r2SCAN+SOC gives Cu5Mg (R32, no. 155) a volume of 12.4 Å^3/atom.
MACE-MPA-0 (machine-learned potential) predicts that Ir2O3 (R-3c) has a volume of 11.5 Å^3/atom.
r2SCAN+D3(BJ) predicts that HBiS2 (C2/m, no. 12) has a volume of 23.5 Å^3/atom.
MACE-MPA-0 (machine-learned potential) predicts that KZrO3 (C2/m, no. 12) has a volume of 15.2 Å^3/atom.
r2SCAN meta-GGA predicts that 15R-carborundum (R3m, no. 160) (+1.6% uniaxial strain along [11-20]) has a volume of 10.5 Å^3/atom. Measurements on unstrained SiC (P3m1) find a volume of 10.34 Å³/atom (diffraction).
BEEF-vdW gives Cs2PbCl2At2 (I4/mmm, no. 139) a volume of 49.1 Å^3/atom.
r2SCAN meta-GGA gives Lu8Si5C (I-4, no. 82) a volume of 21.1 Å^3/atom.
PET-OMAD-S (machine-learned potential) gives gallium orthoniobate (I-4, no. 82) (-1% uniaxial strain along [110]) a volume of 25.0 Å^3/atom. In experiments on unstrained GaNbO4 (C2), the volume is 12.59 Å³/atom (diffraction).
HSE06 hybrid DFT predicts that CoIr3Sb4Se4 (R3, no. 146) has a volume of 19.3 Å^3/atom.
r2SCAN meta-GGA gives HfZrN2O (I4mm) a volume of 17.5 Å^3/atom.
rVV10 gives GaPSe4 (P-42c, no. 112) a volume of 28.4 Å^3/atom.
HSE06 hybrid DFT gives Mo2AlC MAX phase a volume of 13.0 Å^3/atom.
vdW-DF2 gives LiMgH3 (R3c, no. 161) a volume of 9.6 Å^3/atom.
PBEsol0 predicts that Sr4AsP (Cmcm, no. 63) has a volume of 31.0 Å^3/atom.
BLYP predicts that wolframite-type magnesium molybdate (at 6 GPa) has a volume of 11.1 Å^3/atom. When MgMoO4 (C2/m) at ambient pressure is measured, the volume is 13.23 Å³/atom (293 K, diffraction).
HSE06+D3(BJ) predicts that HfZr4S3Se7 (P3m1, no. 156) has a volume of 23.0 Å^3/atom.
r2SCAN meta-GGA predicts that Ga3P2As (C222, no. 21) has a volume of 21.0 Å^3/atom.
DFT (PBEsol) predicts that ScNbGa (P4/nmm, no. 129) has a volume of 18.8 Å^3/atom.
r2SCAN+SOC gives AuCuAl2Te4 (I-42m) a volume of 28.6 Å^3/atom.
DFT (PBEsol) predicts that In2Ga2AlAs5 (I-4m2, no. 119) has a volume of 24.8 Å^3/atom.
PET-OMat-S+D3(BJ) (machine-learned potential) gives trigonal silver fulminate (AgNCO) (R-3) (at 12 GPa) a volume of 12.3 Å^3/atom. Measurements on AgNCO (R-3) at ambient pressure find a volume of 16.27 Å³/atom (diffraction).
DFT (PBEsol) predicts that Ta5W2 (R-3m) has a volume of 17.0 Å^3/atom.
r2SCAN meta-GGA predicts that NbVW2 (Fm-3m, no. 225) has a volume of 15.7 Å^3/atom.
MACE-MPA-0 (machine-learned potential) predicts that HfZn3 (Pm-3m) has a volume of 16.5 Å^3/atom.